Y2S2Te in I4/mmm, #139 | r2SCAN+SOC | theoretical lowest direct bandgap 1.258 eV
rubidium tetrachloroaurate(III) in C2/c, #15 | PBEsol | volume per atom 29 Å³ per atom [experimental value: volume 29.33 Å³/atom (diffraction)]
NiCsO2 in Cmcm, #63, spins alternating (001) planes | PBEsol | theoretical E_gap 0.0 eV
MnNiCa3O6 in R-3c, #167, -3.6% biaxial strain in the (11-20) plane | LAK (remark: not the ground state) | theoretical E_gap 2.5 eV
Sn2CdPbSe4 in Cmme, #67 | TM (remark: doubtful: it includes the strain energy of another functional's geometry) | ΔE relative to the I4/mmm configuration 8.423 meV atom⁻¹
Zn4IrMn in C2/m, #12 | PBEsol | ΔEf -0.1 eV/atom
Ga3Ag2Sr in P6/mmm, #191 | PET-OMat-S (machine-learned potential) | G_Hill 24.35 GPa | Young's modulus (Voigt–Reuss–Hill average) 63.99 GPa | C11 80.42 GPa | C12 43.40 GPa | C13 38.11 GPa | C33 122.2 GPa
arsenic dioxide in Pmna, #53 | vdW-DF-C09 (remark: doubtful: it relaxed to a cell whose proportions differ from the given one's by over 8%) | density of states within about 0.4 eV of the Fermi energy 0.038 states/eV per atom